First-principles data

LiMgZnNb₃N₆ (C2, No. 5) by DFT (r2SCAN) -> magnetic moment per atom 0.00 μB per atom
Y₂TaIr₂PtSb₃ (0 0 1) surface (I4̄m2, No. 119) by DFT (r2SCAN) -> specific surface energy 1.19 J/m2
YAlO (P4/nmm, No. 129) by DFT (r2SCAN) -> bulk modulus K 80 GPa
FePtAl2 (P4/mmm), (211) surface by DFT (r2SCAN) -> electron work function 4.58 eV
Zn₂Ni₂PdPtO₈ (P222₁, No. 17) by r2SCAN+U -> atomic volume 10.8 Å³ per atom
zinc-blende boron phosphide, temperature: 300 by DFT (r2SCAN) -> lattice thermal conductivity along [001] at 300 K obtained by solving the BTE with r2SCAN force constants 469.38 W m-1 K-1 [experiment: thermal conductivity 490 W/(m K) (295 K, time-domain thermoreflectance)]
AlHf₃S₆ (I4₁/amd, No. 141) by r2SCAN+rVV10 -> G 33 GPa, Young's modulus 88 GPa
CsSrAsSe₄ (P2₁, No. 4) by hybrid DFT (HSE06) -> calculated minimum direct energy gap 2.15 eV